Calculated properties

With WC, we obtain for monoclinic iridium manganese sulfide (IrMnS4) in P2_1/c (remark: doubtful: it includes the strain energy of another functional's geometry) a formation energy from the elements of -0.65 eV per atom.

With DFT-LDA, we obtain for tetragonal As1 In2 P1 in I-42d (+1.5% strain along the [001] axis, no transverse cell relaxation) an energy relative to the unstrained structure of 1.611 meV atom⁻¹ and a longitudinal stress in uniaxial tension (+) or compression (−) of 1.312 GPa.

Calculations on trigonal lead zinc selenide (PbZnSe2) in P3m1 with HSE06@PBE yield a computed bandgap of 0.98 eV.

Calculations on rhombohedral Cr2Se3 in R-3 (+2.4% biaxial strain in the (0001) plane) with SevenNet-l3i5 (machine-learned potential) yield an energy relative to the unstrained structure of 7.568 meV atom⁻¹ and an average in-plane normal stress (+ tensile, − compressive) of 2.455 GPa.

Calculations on Al3B5N8 in Pmm2 with rev-vdW-DF2 yield a volume per atom of 10.3 Å³/atom.

Calculations on tetragonal thallium copper tin nitride (TlCuSnN2) in P-4m2 with DFT (PBEsol) yield a DOS near EF (about ±0.2 eV) of 0.247 states/eV per atom.

Calculations on triclinic sodium lithium yttrium sulfide (NaLiY2S4) in P1 (atomic ordering with Cm symmetry) with r2SCAN meta-GGA yield a total energy with respect to the C2/m-ordered phase of 22.42 meV atom⁻¹.

Calculations on trigonal titanium oxide (TiO2) in P3_221 ((0001) biaxial strain, ε = +0.8%) with Buckingham (force field) yield an energy relative to the unstrained structure of 0.322 meV atom⁻¹ and an average in-plane normal stress (+ tensile, − compressive) of 0.287 GPa.

With DFT (PBE), we obtain for trigonal titanium hafnium carbide (Ti3Hf5C4) in P3m1 a formation energy from the elements of -0.63 eV per atom.

With DFT (PBEsol), we obtain for orthorhombic Ge1 Si7 in Pmm2 (+3% [100]/[010] shear strain) a mean nearest-neighbour distance of 2.356 angstrom, a d_min(Si–first shell) of 2.348 angstrom and a maximum first-shell Si–neighbour separation r_max of 2.396 angstrom.

When N2 O1 Si2 (Cmc21) is measured, the formation enthalpy is -888 kJ/mol (powder, 298.15 K, Knudsen-cell mass spectrometry). Calculations on orthorhombic N2 O1 Si2 in Cmc2_1 with MACE-MPA-0+D3(BJ) (machine-learned potential) yield a formation energy from the elements of -1.81 eV per atom.

Calculations on monoclinic F5 O1 Pb2 in C2/m with DFT (PBE) (remark: doubtful) yield a min. optical phonon freq. at Γ (imag. as negative) of 27.86 cm-1.